First-principles data

K2NaAsCl6 in #225, external pressure of 1 GPa / DFT (r2SCAN) / calculated smallest direct gap 3.597 eV
AgBSe2 in I-42d, at 1.5 GPa / DFT (PBE) / calculated smallest direct gap 1.686 eV
Cd3Cu5O8 in #44 / PBE+D3(BJ) / density 6.404 g/cm³ / mean distance to the nearest neighbour 1.999 Å / lattice constant a 5.510 Å / lattice constant b 5.609 Å / lattice constant c 13.14 Å / mean distance from the Cu site to its 4 nearest neighbours 1.945 Å
MoVS3Se in #156 / PBE+D3(BJ) / volume 17 Å³/atom
K3CoGe2O7 in #15 / PBE+U / lattice constant a 9.238 Å / lattice constant b 16.36 Å / lattice constant c 7.638 Å / β of the conventional cell 127.1 °
α-Co / DFT (PBE) / net moment 1.6 μB/atom; vs observed: saturation moment per atom = 1.72 μB (extrapolated to 0 K)
Sn2GeSi in #25, -2.25% [100] uniaxial strain / DFT (PBEsol) (remark: doubtful) / density of states within about 0.2 eV of the Fermi level 0.097 states/eV per atom
CaTiO3 in #99 / DFT (LDA) / volume 11 Å³/atom; vs observed: CaTiO3 (Pnma): volume = 11.17 Å³/atom (diffraction)
Ba2ZrTiO6 in #123 / DFT (LDA) / calculated band gap 1.7 eV; vs observed: Ba2ZrTiO6 (alloy, Pm-3m): band gap = 3.3 eV (diffuse reflectance)
rutile TiO2 in P42/mnm / DFT (PBE) / elastic constant C33 476.1 GPa / elastic constant C44 116.1 GPa / Poisson's ratio (Hill average) 0.282; vs observed: C33 = 484 GPa (rutile, single crystal, 293 K), C44 = 123.9 GPa (rutile, single crystal), Poisson's ratio = 0.28 (rutile)
Cd4S3Se in #156 / HSE06@PBE / calculated smallest direct gap 1.498 eV
Pt3CoGeSi3 in #6, -1.5% (001) biaxial strain / DFT (PBEsol) / calculated band gap 0.0 eV
HfSi2O6 in #21 / HSE06@PBE / calculated band gap 6.6 eV
TaNb2N3 in Immm, at 2 GPa / DFT (r2SCAN) / longest distance from Ta to its first shell of neighbours 2.197 Å / change in volume -0.651 %
V2PBr in #38, external pressure of 5 GPa / DFT (PBE) / density of states within about 0.4 eV of the Fermi level 0.802 states/eV per atom
Hf3MoN4 in #31, ε = +2.4% along [001], all other strain components zero / PET-MAD-S 1.6 (machine-learned potential) / energy relative to the unstrained cell 9.444 meV/atom / uniaxial stress, positive in tension 11.10 GPa
Hg2Cd2S3Se in #156, -0.5% (11-20) biaxial strain / DFT (PBEsol) / energy relative to the unstrained cell 0.323 meV/atom / mean in-plane stress, positive in tension -0.350 GPa
Co4GeSi in Pmc21, no spin / DFT (PBEsol) / calculated band gap 0.0 eV
In2PAs in R3m / PET-OMat-S+D3(BJ) (machine-learned potential) / elastic constant C44 24.20 GPa / Poisson's ratio (Hill average) 0.295 / Vickers hardness (empirical estimate) 4.211 GPa / longitudinal speed of sound in a polycrystal 4.312 km/s / transverse speed of sound in a polycrystal 2.327 km/s / elastic Debye temperature 257.6 K
rock salt AgCl, -0.75% [110] uniaxial strain / DFT (LDA) (remark: doubtful) / hole mass (harmonic mean over directions) 0.617 m_e
BaSrZr2O6 in #123, +3.6% (001) biaxial strain, out-of-plane dimension fixed / DFT (PBEsol) (remark: doubtful) / energy relative to the unstrained cell 41.38 meV/atom
tetragonal HfO2, +0.8% (001) biaxial strain / DFT (PBE) / energy relative to the unstrained cell 2.389 meV/atom / mean in-plane stress, positive in tension 4.435 GPa
TaMoSSe3 in #156, -1% (0001) biaxial strain / PBE+D3(BJ) / volume 20 Å³/atom
Ta3NbWMo3 in #35, +0.5% (001) biaxial strain / DFT (PBE) / volume 17 Å³/atom
WTe2, 2D form / DFT (PBEsol) / electron affinity 3.5 eV
MnNi2Si in #221 / DFT (LDA) (remark: not the ground state) / calculated band gap 0.0 eV
NaY2ScS4 in #12, -1.5% [010] uniaxial strain / DFT (PBE) (remark: doubtful: the average over energy may be far from the value at the Fermi level itself, and can even change the other way) / density of states within about 0.2 eV of the Fermi level 0.355 states/eV per atom
Bi2Te3, 2D form / DFT (PBEsol) / mean distance to the nearest neighbour 3.080 Å / height between the outermost atoms 7.500 Å / lattice constant a 4.349 Å / mean distance from the Bi site to its 6 nearest neighbours 3.136 Å
SnSb2Te4, sheet / hybrid DFT (HSE06) / electron affinity 4.1 eV
InSbSe3, 2D form / DFT (PBE) / mean in-plane Young's modulus of the sheet 31.40 N/m
β-MnO2 in P42/mnm, -1.5% biaxial strain in the (001) plane / DFT (PBEsol) / density of states within about 0.2 eV of the Fermi level 0.243 states/eV per atom / largest spin moment on one atom 2.416 μB / energy relative to the unstrained cell 6.078 meV/atom / mean in-plane stress, positive in tension -6.937 GPa; vs observed: unstrained MnO2 (rutile, P42/mnm): ordered moment = 2.34 μB (for Mn, neutron scattering)
Sb7GaP4As4 in #25 / hybrid DFT (HSE06) / calculated band gap 0.0 eV